Computed values

- tetragonal TiV$_{2}$N (space group #129): r2SCAN meta-GGA resistivity at 300 K 40.1 μΩ cm
- orthorhombic W$_{2}$PtNi (space group #25): r2SCAN meta-GGA density 18.06 g/cm³, mean distance to the nearest neighbour 2.683 Å, lattice constant a 2.696 Å, lattice constant b 4.372 Å, lattice constant c 4.847 Å, mean distance from the Pt site to its 12 nearest neighbours 2.729 Å
- tetragonal Sc$_{2}$Ag$_{3}$ (space group #139), P = 2.5 GPa: mBEEF density of states within about 0.2 eV of the Fermi level 0.582 states/eV per atom
- monoclinic Cd$_{3}$FeCu$_{2}$O$_{6}$ (space group #12): HSE06 hybrid DFT (remark: doubtful) volume 11.8 Å³ per atom
- trigonal scandium oxysulphide (space group #164), -4.5% axial strain in the [0001] direction: r2SCAN meta-GGA (remark: without LO-TO splitting) highest zone-center phonon frequency 540 cm⁻¹
- orthorhombic Mo$_{3}$AlGa$_{2}$Sb$_{3}$ (space group #42): DFT (PBEsol) formation energy -0.12 eV per atom
- zinc-blende magnesium selenide (space group #216), P = 1.5 GPa: r2SCAN meta-GGA (remark: without LO-TO splitting) highest zone-center phonon frequency 286 cm⁻¹
- cubic TiIrAgGa (space group #216): DFT (PBEsol) (remark: without LO-TO splitting) highest zone-center phonon frequency 225 cm⁻¹
- orthorhombic NbHf$_{3}$C$_{4}$ (space group #47): HSE06 hybrid DFT (remark: doubtful: it includes the strain energy of another functional's geometry) formation energy -0.98 eV per atom
- cubic ordered CoGa$_{0.5}$Al$_{0.5}$ (space group #225): PET-OMAD-S (machine-learned potential) longitudinal speed of sound in a polycrystal 6.182 km/s, transverse speed of sound in a polycrystal 3.362 km/s, elastic Debye temperature 497.2 K
- gamma''-NbNi3 (space group I4/mmm), -0.5% uniaxial strain along [110]: DFT (PBEsol) density of states within about 0.2 eV of the Fermi level 0.415 states/eV per atom, mean Fermi velocity 4.044 10⁵ m/s, energy relative to the unstrained cell 0.269 meV/atom, uniaxial stress, positive in tension -1.470 GPa
- orthorhombic Al$_{2}$AsSbO$_{8}$ (space group #65): DFT (PBEsol) lowest optical phonon at the zone centre (negative if imaginary) 155.9 cm⁻¹, mean electronic relative permittivity 4.088, long-wavelength refractive index (mean over directions) 2.022
- monoclinic Na$_{2}$CdGeSe$_{3}$S (space group #8): DFT (PBEsol) hole mass (harmonic mean over directions) 0.785 m_e, shear modulus (Hill average) 12.19 GPa, Young's modulus (Hill average) 32.05 GPa, highest zone-centre vibration of the computed cell 358.4 cm⁻¹, energy of mixing from Na2CdGeSe4 and Na2CdGeS4 in the I-42m structure 2.581 meV/atom, Poisson's ratio (Hill average) 0.315
- tetragonal Sr$_{2}$Ir$_{2}$AlSi (space group #99), -3% equibiaxial strain in (001): HSE06 hybrid DFT lowest optical phonon at the zone centre (negative if imaginary) 96.17 cm⁻¹
- cubic ScZnIn (space group #216): SevenNet-l3i5 (machine-learned potential) longitudinal speed of sound in a polycrystal 3.862 km/s, transverse speed of sound in a polycrystal 1.754 km/s, elastic Debye temperature 210.1 K
- orthorhombic Nb$_{4}$C$_{3}$N (space group #65), with the lattice vectors of Hf$_{4}$C$_{3}$N: r2SCAN meta-GGA density of states within about 0.2 eV of the Fermi level 0.281 states/eV per atom
- Rb2NaAgTiSe4 (space group C222): HSE06 hybrid DFT calculated band gap 2.35 eV
- CrN (space group P-62m): r2SCAN meta-GGA (remark: without LO-TO splitting) highest zone-center phonon frequency 713 cm⁻¹ [observed: CrN (Fm-3m): highest zone-centre phonon = 403 cm⁻¹ (film, 300 K, far-infrared ellipsometry)]
- In4Se3S (space group Cm): DD-r2SCANH calculated band gap 1.63 eV
- Pt5Rh (space group P4/mmm): DFT (PBEsol) resistivity at 300 K 10.6 μΩ cm
- tetragonal Cs$_{2}$NaAlBrF$_{5}$ (space group #107): r2SCAN+D3(BJ) (remark: doubtful: the cell and its end members may not have kept one structure) energy of mixing from Cs2NaAlF6 and Cs2NaAlBr6 in the Fm-3m structure 88.03 meV/atom
- orthorhombic Ba$_{2}$SrCaSe$_{4}$ (space group #65): HSE06 hybrid DFT volume 32.8 Å³ per atom
- triclinic Au$_{2}$SbAsS$_{4}$ (space group #1), under biaxial strain of -3% in the (010) plane, other dimensions fixed: HSEsol calculated band gap 1.55 eV
- MgTlBiCl6 (space group P312), +2.4% biaxial strain in the (11-20) plane: N12 mean electronic relative permittivity 3.212, long-wavelength refractive index (mean over directions) 1.792
- monoclinic Ga$_{2}$Se$_{2}$S (space group #8), -1.5% equibiaxial strain in (100): r2SCAN+D3(BJ) calculated smallest direct gap 1.554 eV
- orthorhombic Na$_{2}$PdSe$_{2}$ (space group #36): RS-DDH calculated band gap 1.62 eV
- NaYIn2Br6 (space group R3), +1.8% shear strain between [0001] and [11-20]: HSE06 hybrid DFT calculated smallest direct gap 4.337 eV, energy relative to the unstrained cell 0.210 meV/atom, shear stress 0.103 GPa
- B5N3PAs (space group Imm2): mBEEF (remark: doubtful) hole mass (harmonic mean over directions) 0.299 m_e
- RbLi2ScSb2 (space group P-3m1): DFT (PBEsol) formation energy -0.69 eV per atom
- tetragonal Cr$_{2}$Pt$_{3}$ (space group #139), with the lattice vectors of V$_{2}$Pt$_{3}$: DFT-LDA (remark: doubtful) net magnetic moment 0.00 μB per atom
- hexagonal CaY$_{3}$ (space group #187): SCAN density of states within about 0.2 eV of the Fermi level 1.737 states/eV per atom, mean Fermi velocity 1.461 10⁵ m/s
- orthorhombic MgCd$_{2}$Zn$_{2}$S$_{5}$ (space group #44): HSEsol bulk modulus 70 GPa